formula & space group & case & method & remark & result & expt. \\
\hline
KRbBi2F8 & P2/m & - & WC & doubtful & directionally averaged hole effective mass (harmonic mean) 2.886 mₑ & - \\
orthorhombic CoAgCu$_2$ & Pmm2 & under uniaxial strain of +0.8% in the [001] direction & PBEsol & - & lattice parameter along the a axis 2.554 Å; lattice parameter b 4.222 Å; length of lattice vector c 4.670 Å; crystal density 9.690 g cm⁻³; average distance from each atom to its closest neighbor 2.526 Å; smallest first-neighbour distance of cobalt 2.535 Å & - \\
B2 MgAg & Pm-3m & at 8 GPa & PBE+D3 & - & volume 16.7 Å3/atom & MgAg (Pm-3m) at ambient pressure: volume 17.64 Å³/atom (diffraction) \\
AuScSTe & R3m & - & PBE & - & crystal density 5.977 g cm⁻³; average distance from each atom to its closest neighbor 2.531 Å; lattice parameter along the a axis 4.313 Å; length of lattice vector c 20.78 Å; average first-shell bond length around the Sc site 2.393 Å & - \\
NbWO5 & Pmmm & - & PBE & - & enthalpy of formation -2.37 eV/atom & - \\
monoclinic Mg$_3$ZnF$_8$ & C2/m & - & PBEsol & - & enthalpy of formation -3.23 eV/atom & - \\
orthorhombic Ta$_2$O$_5$ & Pmm2 & under uniaxial strain of -1% in the [100] direction & PBE & - & lattice parameter along the a axis 3.827 Å; lattice parameter b 7.408 Å; length of lattice vector c 6.249 Å; crystal density 8.283 g cm⁻³; average distance from each atom to its closest neighbor 1.940 Å; smallest first-neighbour distance of oxygen 1.926 Å & unstrained Ta2O5 (rhombic): density 8.2 g/cm³ \\
monoclinic Sc$_3$Al$_2$N$_5$ & C2/m & - & mBJ & - & calculated min. direct gap 2.297 eV & - \\
Cu & - & - & PBE & - & bulk modulus B$_0$ 141 GPa & bulk modulus 137 GPa (fcc) \\
HfSSe & - & 2D form & PBEsol & - & lowest zone-centre optic mode frequency (negative when imaginary) 108.4 cm^-1 & - \\
VSn$_2$S$_6$ & - & 2D form & r2SCAN & - & density of states within about 0.2 eV of the Fermi energy 0.103 states/eV per atom; spin polarisation near the Fermi level 97.53 %; largest local magnetic moment (spin contribution) 1.095 Bohr magnetons & - \\
monoclinic Hg$_3$Bi$_2$S$_2$Cl$_8$ & C2/m & - & LDA & - & enthalpy of formation -1.13 eV/atom & - \\
tetragonal Al$_2$NP & P$\bar{4}$m2 & with the lattice vectors of Ga$_2$NP & RPBE & doubtful & density of states within about 0.2 eV of the Fermi energy 0.053 states/eV per atom & - \\
Be2C & Fm-3m & +2.4% biaxial strain in the (110) plane, other dimensions held & r2SCAN & - & calculated min. direct gap 4.087 eV & - \\
tetragonal Ga$_3$P$_2$As & I$\bar{4}$m2 & - & PBEsol & - & enthalpy of formation -0.37 eV/atom & - \\
orthorhombic Ga$_2$AlAs$_3$ & Imm2 & +0.8% (001) biaxial strain & GFN1-xTB (tight binding) & - & strain-induced change in total energy 0.750 meV/atom; half-trace of the in-plane stress tensor (compression negative) 0.631 GPa & - \\